Computed values

Within PBEsol, Y$_{6}$Zn$_{3}$AlGa$_{2}$ [Immm, no. 71] is found to have a N(E) within ~0.4 eV of E$_{F}$ of 0.642 states/eV per atom, a Hill shear modulus of 42.54 GPa, an aggregate Young's modulus Y (VRH) of 106.2 GPa, a highest Γ-point phonon frequency of the simulation cell of 257.5 1/cm, an E$_{mix}$ (ref. Y$_{2}$ZnAl and Y$_{2}$ZnGa, both Fm$\bar{3}$m) of -0.979 meV per atom and a Poisson's ratio (Voigt–Reuss–Hill average) of 0.248.
HgZn4Te5 [R3m] (+1.5% uniaxial strain along [1-100]) was studied in HSE06, where its calculated E$_{g}$^dir equals 1.221 eV, its energy difference ΔE with respect to the unstrained lattice equals 1.227 meV per atom and its uniaxial stress (+ tensile, − compressive) equals 0.874 GPa.
Within rMS-RPBEl, TlNO3 [R3m] (remark: doubtful) is found to have a m$_{h}$* (harmonic average over directions) of 4.657 m_0.
NiAgIn$_{4}$ [P4/mmm, no. 123] (at 1.5 GPa) was studied in r2SCAN, where its N(E) within ~0.2 eV of E$_{F}$ equals 0.351 states/eV per atom.
Within HSE06, LuBrI$_{2}$ [P2$_{1}$/m, no. 11] is found to have a calculated E$_{g}$^dir of 3.590 eV.
Within r2SCAN, K$_{2}$NaInI$_{4}$ [P2/m, no. 10] (+0.75% uniaxial strain parallel to [010]) is found to have a volume of 41.8 Å3/atom.
TeCl3 [Cm] was studied in DSH, where its calculated E$_{g}$^dir equals 4.874 eV.
LaFe$_{2}$In$_{2}$B [P4/mmm, no. 123] was studied in r2SCAN, where its lowest optical phonon frequency at Γ (imaginary shown as negative) equals 81.35 1/cm.
SrSe [P6$_{3}$/mmc, no. 194] was studied in r2SCAN+rVV10, where its volume equals 30.9 Å3/atom. In the lab, SrSe (Fm-3m) shows a volume of 30.23 Å³/atom (diffraction).
GeSiC$_{2}$ [R3m, no. 160] (+0.5% uniaxial strain parallel to [0001]) was studied in r2SCAN, where its volume equals 11.7 Å3/atom.
ScTiCuGa [P4mm, no. 99] was studied in HSE06, where its calculated energy gap equals 0.00 eV.
NaPS$_{2}$ [C2/c, no. 15] was studied in PET-MAD-S 1.6 (machine-learned potential), where its lowest optical phonon frequency at Γ (imaginary shown as negative) equals -100.8 1/cm.
Within r2SCAN, NbO [Pm$\bar{3}$m, no. 221] (uniaxially strained by +1% along [111], zero transverse strain) is found to have a mean nearest-neighbour distance of 2.116 Å, a minimum first-shell coordination distance d$_{min}$ of O of 2.116 Å and a maximum first-shell bond length around oxygen of 2.116 Å.
Ba$_{2}$SrRuO$_{6}$ [I4/m, no. 87] (under biaxial strain of -0.5% in the (001) plane) was studied in vdW-DF2 (remark: not the ground state), where its N(E) within ~0.2 eV of E$_{F}$ equals 0.509 states/eV per atom, its electron spin polarization in an energy window around E$_{F}$ equals 94.93 % and its max. atomic spin moment m$_{s}$ equals 1.204 μB.
Within r2SCAN, AgCu$_{2}$PS$_{4}$ [Pmn2$_{1}$, no. 31] (uniaxially strained by +2.4% along [010], zero transverse strain) (remark: without LO-TO splitting) is found to have a top zone-centre optical mode of 490 1/cm.
Within HISS, CrCo$_{5}$ [P$\bar{6}$2m, no. 189] (constrained to the CrIr$_{5}$ lattice) is found to have a magnetic moment per atom of 2.41 μB per atom.
BaCaAgBi [F$\bar{4}$3m, no. 216] was studied in r2SCAN (remark: without LO-TO splitting), where its top zone-centre optical mode equals 125 1/cm.
Li4ZnCuAl2 [Cmmm] was studied in PBEsol, where its ρ$_{calc}$ equals 3.016 g/cc, its mean nearest-neighbour distance equals 2.595 Å, its a equals 5.220 Å, its lattice constant b equals 8.522 Å, its lattice parameter c equals 5.214 Å and its ⟨d$_{NN}$⟩ (Li site, 12-fold coordination) equals 2.748 Å.
Within BEEF-vdW, RhCoAl$_{2}$ [Fm$\bar{3}$m, no. 225] is found to have a N(E) within ~0.2 eV of E$_{F}$ of 0.434 states/eV per atom, a mean carrier speed at the Fermi energy of 3.659 10⁵ m/s, a Hill shear modulus of 91.99 GPa, an aggregate Young's modulus Y (VRH) of 236.1 GPa, a C11 of 267.5 GPa and a C12 of 138.4 GPa.
Within optB88-vdW, BiAlSb$_{2}$S$_{6}$ [R3m, no. 160] (remark: doubtful) is found to have an effective mass of electrons of 0.25 m_0.
InAu2AsS4 [P1] was studied in HSE06, where its calculated E$_{g}$^dir equals 2.067 eV.
Ti$_{8}$Mo$_{2}$CoNi [I4/mmm, no. 139] was studied in PET-OMat-S (machine-learned potential), where its lowest optical phonon frequency at Γ (imaginary shown as negative) equals 18.00 1/cm.
Within r2SCAN, CdIn$_{2}$Te$_{2}$Se$_{2}$ [C2, no. 5] is found to have an average distance between Te and its 3 nearest neighbours of 2.812 Å.
Li2TlInI4 [P2/m] was studied in PBEsol, where its K$_{0}$ equals 20 GPa.
Within r2SCAN+rVV10, MoO$_{2}$I$_{2}$ [C2/c, no. 15] is found to have a calculated energy gap of 0.00 eV.
Within LDA, ZrCu$_{2}$Sn$_{2}$ [I4/mmm, no. 139] is found to have a formation enthalpy of -0.08 eV/atom.
TaNi$_{6}$Sn [P4/mmm, no. 123] (under biaxial strain of -2% in the (110) plane) was studied in r2SCAN, where its out-of-plane strain ε$_{⊥}$ for the (110) orientation equals 1.718 %.
Within PBEsol, BeCd$_{4}$Se$_{3}$Te$_{2}$ [Imm2, no. 44] is found to have a polycrystalline shear wave velocity of 1.753 km s⁻¹ and a Debye temperature Θ$_{D}$ from the average sound velocity of 193.4 K.
Within SOGGA, LaHf$_{2}$Cd$_{3}$In$_{6}$ [C2/m, no. 12] is found to have a formation enthalpy of -0.26 eV/atom.
Within Stillinger-Weber (force field), Hg8SeTe7 [P3m1] is found to have a C44 of 13.35 GPa, a Poisson's ratio (Voigt–Reuss–Hill average) of 0.346, a v$_{L}$ (polycrystal) of 2.789 km s⁻¹, a polycrystalline shear wave velocity of 1.352 km s⁻¹ and a Debye temperature Θ$_{D}$ from the average sound velocity of 141.1 K.
chalcostibite CuSbS$_{2}$ [Pnma, no. 62] (-2.4% uniaxial strain parallel to [010]) was studied in MACE-MPA-0 (machine-learned potential) (remark: without LO-TO splitting), where its top zone-centre optical mode equals 304 1/cm. When CuSbS2 (orthorhombic chalcostibite, Pnma) is measured, the highest zone-centre phonon is 332 cm⁻¹ (film, Raman spectroscopy).
Within PBEsol, Sr$_{2}$ZnO$_{2}$I$_{2}$ [C2/m, no. 12] is found to have a Debye temperature Θ$_{D}$ from the average sound velocity of 208.0 K.